Q: What does DFT-HSE06 give for monoclinic LaVO4?
A: The calculated largest eigenvalue gap in the neighborhood of the Fermi level is 5.270 eV and the calculated occupied-unoccupied gap is 5.270 eV.
Measurements on it find a band gap of 3.5 eV (monoclinic monazite, powder).

Q: What does r2SCAN+D3(BJ) give for substitutional S on the Br site in NbBr2I2 (space group Immm) (1 of 12 replaced)?
A: The net μ_spin per cell is 1 Bohr magnetons and the maximum atom-resolved spin moment is 0.534 Bohr magnetons.

Q: What does optB88-vdW give for a neutral Hf-on-Pt antisite (site 2 of 2) in ScHfPt4Si2 (space group Amm2) (supercell size: 32 atoms, reference: pure elements) (remark: doubtful: it includes the strain energy of another functional's geometry)?
A: The formation energy E_f is 1.62 eV.

Task: estimate the DFT-r2SCAN result for neutral interstitial N in PdGa5 (space group I4/mcm) (Pd-rich environment, 24 atoms per supercell) (remark: doubtful).
Answer: formation energy E_f 0.61 eV

Task: estimate the DFT-HSE06 result for CsRbLi2Br4 (space group Amm2).
Answer: calculated largest eigenvalue gap in the neighborhood of the Fermi level 5.550 eV and calculated occupied-unoccupied gap 5.550 eV

Task: estimate the DFT-PBEsol result for ScPd4As2 (space group P42/mnm).
Answer: average volume per atom 16.3 Å³ per atom

Task: estimate the DFT-PBEsol result for a nanosheet of ZrSnSe4.
Answer: density of states within about 0.4 eV of the Fermi energy 0.247 states/eV per atom

Q: What does vdW-DF3-opt1 give for In2PbF4 (space group I4/mmm)?
A: The mh* (harmonic average over directions) is 2.132 m0.